DFT results

Ba2ZrSnO6 in Fm-3m | WC | calculated smallest direct gap: 4.092 eV [measured: BaZr0.5Sn0.5O3 (alloy, Pm-3m): band gap 4.2 eV (UV-vis diffuse reflectance at room temperature)]
CdSe3TeZn3 in P3m1, constrained to the MgZn3Se3Te lattice | HSE | calculated smallest direct gap: 1.478 eV
Cd2MgO4Zn in R3m | GGA-PBEsol (remark: doubtful: the gap is so narrow that the bands may be crossed or inverted) | calculated smallest direct gap: 0.140 eV
SnPtO4 in I41md | DSH | calculated smallest direct gap: 3.509 eV
Mg2SSe in R-3m, at 5 GPa | RS-DDH | calculated smallest direct gap: 4.103 eV
HgMgSe4Zn2 in P3m1, constrained to the MgHgZn2S4 lattice | ωB97X | calculated smallest direct gap: 6.208 eV
ClF5Sn2 in I4mm | evGW0@PBEsol | calculated smallest direct gap: 5.859 eV
Be3SeTe4Zn2 in R3m | HSE | calculated smallest direct gap: 2.129 eV | hole mass (harmonic mean over directions): 0.347 m_e